First-principles data

| Crystal | Symmetry | System | lab value | Theory | Remark | Top optical phonon [cm-1] |
|---|---|---|---|---|---|---|
| SnSi2CGe2 | Imm2 | - | - | PET-MAD-S 1.6 (machine-learned potential) | without LO-TO splitting | 574 |
| Ag4 Cu2 Ga1 | I4/mmm, #139 | - | - | PBEsol | without LO-TO splitting | 222 |
| zinc sulfide (ZnS) | P3m1, #156 | +2% biaxial strain parallel to (11-20) | unstrained ZnS (F-43m): highest zone-centre phonon 276.9 cm⁻¹ (inelastic neutron scattering at room temperature) | PBEsol | without LO-TO splitting | 328 |
| Cd1 F6 He2 Ti1 | Fm-3m, #225 | - | - | r2SCAN | without LO-TO splitting | 664 |
| Co1 Ge1 Ir1 Mn1 | F-43m, #216 | at a pressure of 9 GPa | - | PET-OMat-S (machine-learned potential) | without LO-TO splitting | 259 |
| Al1 Ga2 N1 P2 | I-4m2, #119 | - | - | PBEsol | without LO-TO splitting | 514 |
| β-gallium(II) sulfide | - | [11-20] axis strained uniaxially by +3% | unstrained GaS (β, P63/mmc): highest zone-centre phonon 359.9 cm⁻¹ (298 K, A1g mode, Raman) | HSE06+D3 | without LO-TO splitting | 363 |
| Hf3 S5 Se1 | R3, #146 | - | - | r²SCAN+D3(BJ) | without LO-TO splitting | 327 |
| P2 Pb1 Zn1 | I-42d, #122 | - | - | PBEsol | without LO-TO splitting | 334 |
| Cs1 Rh1 Te2 | R-3m, #166 | - | - | PBEsol | without LO-TO splitting | 196 |
| Sn3SiGe4 | Amm2 | -0.5% biaxial strain in the (100) plane | - | GFN1-xTB (tight binding) | without LO-TO splitting | 351 |
| As2 In2 K1 O1 Rb1 | Cm, #8 | under +0.75% shear between [010] and [100] | - | PET-MAD-S 1.6 (machine-learned potential) | without LO-TO splitting | 583 |
| zinc-blende BeS | F-43m | +2% uniaxial strain along [001], other dimensions held | - | r2SCAN | without LO-TO splitting | 541 |
| Cd3 S2 Se1 | Immm, #71 | at a pressure of 0.5 GPa | - | HSE06 | without LO-TO splitting | 241 |
| Ga1 S1 Se1 Tl1 | P63mc, #186 | +2.4% biaxial strain parallel to (0001) | - | PET-MAD-S 1.6+D3(BJ) (machine-learned potential) | without LO-TO splitting | 274 |
| F2 Mn2 O1 Sr2 Te2 | I4/mmm, #139 | [110] axis strained uniaxially by -0.5% | - | CHGNet 0.3.0 (machine-learned potential) | without LO-TO splitting | 318 |
| Al1 La1 Sn1 | P-6m2, #187 | - | - | HSE06 | without LO-TO splitting | 317 |
| Au4 Ti1 | I4/m, #87 | +2.4% biaxial strain parallel to (110) | - | HSE06 | without LO-TO splitting | 201 |
| ZnTe | F-43m | +2.25% shear strain between [001] and [110] | unstrained ZnTe (F-43m): highest zone-centre phonon 176.8 cm⁻¹ (inelastic neutron scattering at room temperature) | PBEsol | without LO-TO splitting | 183 |
| Al2 Hf1 Ta1 | Cmmm, #65 | - | - | r2SCAN | without LO-TO splitting | 329 |
| RhIr2Mg3 | P4/mmm | on the lattice of RhNi2Mg3 | - | r2SCAN | without LO-TO splitting | 362 |
| In4Au4BiSb3 | P-43m | - | - | PBEsol | without LO-TO splitting | 138 |
| C1 Ti1 V2 | Cmcm, #63 | - | - | PBEsol | without LO-TO splitting | 552 |
| Ga3 Ge3 S2 Sb3 Se1 | P31m, #157 | ε = +2% along [11-20], all other strain components zero | - | HSE06+D3(BJ) | without LO-TO splitting | 307 |